Calculated properties

## Sr2AuZn (P21/m)
GGA-PBEsol results
formation energy: -0.47 eV/atom

## LiBi (R-3m)
TPSS results
density of states within about 0.2 eV of the Fermi level: 0.359 states/eV per atom
mean Fermi velocity: 9.753 10⁵ m/s

## CsTlSe (P4/nmm)
rMS-RPBEl results
remark: doubtful
mean electron effective mass: 0.46 m_e

## AgCu (P4/mmm), +2% uniaxial strain along [100]
LAK results
density of states within about 0.2 eV of the Fermi level: 0.269 states/eV per atom
mean Fermi velocity: 12.70 10⁵ m/s

## Sc4Sn3Ge (Pmm2)
GGA-PBEsol results
calculated band gap: 0.00 eV

## famatinite Cu3SbS4, +1.6% uniaxial strain along [110]
r2SCAN meta-GGA results
lattice constant a: 5.413 Å
lattice constant c: 10.63 Å
density: 4.698 g/cm³
mean distance to the nearest neighbour: 2.311 Å
shortest distance from S to its first shell of neighbours: 2.290 Å
longest distance from S to its first shell of neighbours: 2.448 Å
measured: unstrained Cu3SbS4 (famatinite, I-42m): density 4.66 g/cm³ (calculated from X-ray cell); unstrained Cu3SbS4 (tetragonal famatinite, I-42m): a = 5.384, c = 10.762 Å (ceramic, 300 K, powder XRD)

## TaCo6Cu (P4/mmm), +3% uniaxial strain along [001]
vdW-DF-cx results
net magnetic moment: 0.90 μB/atom

## Ni4Cu3In3 (P2/m)
GGA-PBEsol results
formation energy: 0.05 eV/atom

## HfZrTi2Se2Te6 (Pm)
sX-LDA results
calculated band gap: 0.00 eV

## CrSn4C5 (P3m1)
r2SCAN meta-GGA results
density of states within about 0.2 eV of the Fermi level: 0.123 states/eV per atom
spin polarisation near the Fermi level: 89.39 %
largest spin moment on one atom: 2.363 μB

## dry ice (CO2)
Hartree-Fock results
calculated smallest direct gap: 16.86 eV

## Sc6TeO12 (R-3)
CHGNet 0.3.0 (machine-learned potential) results
volume: 11.7 Å³/atom

## Mg6TiO8 (Fm-3m), +2% uniaxial strain along [001]
GGA-PBEsol results
hole mass (harmonic mean over directions): 1.887 m_e
energy relative to the unstrained cell: 2.363 meV/atom
uniaxial stress, positive in tension: 3.681 GPa

## Ru2RhNiAl4 (P4mm)
MACE-MPA-0 (machine-learned potential) results
formation energy: -0.79 eV/atom

## Al3Sb2Se (Immm), on the lattice of Sc3Sb2Se
GGA-PBEsol results
elastic Debye temperature: 314.1 K

## Sc6IrCo5 (Cmmm), +4.5% uniaxial strain along [001], other dimensions held
r2SCAN meta-GGA results
remark: doubtful
energy relative to the unstrained cell: 18.92 meV/atom
uniaxial stress, positive in tension: 8.041 GPa

## Mg4IrPtAl2 (P-6m2), -1% biaxial strain in the (0001) plane
GGA-PBEsol results
volume: 17.2 Å³/atom

## CuAg3Hg2Si2S8 (P1), at 0.5 GPa
r2SCAN meta-GGA results
volume: 21.4 Å³/atom

## CaYB2S6 (R-3), at 0.5 GPa
r2SCAN meta-GGA results
volume: 22.6 Å³/atom

## Cs2SrS2O8 (R-3m)
MS0 results
formation energy: -2.19 eV/atom

## SrCa2Ga4O9 (R32)
GGA-PBEsol results
mean electron effective mass: 0.32 m_e

## WMo8 (I4/mmm)
PET-OMat-S (machine-learned potential) results
formation energy: 0.00 eV/atom

## W2Re2S7Te (Pm)
HISS results
calculated band gap: 0.00 eV

## C8H7Cl4N2O2 (P21/m), at 4.5 GPa
r²SCAN+D3(BJ) results
remark: doubtful: the cell may not be fully relaxed; without LO-TO splitting
highest zone-center phonon frequency: 3560 cm-1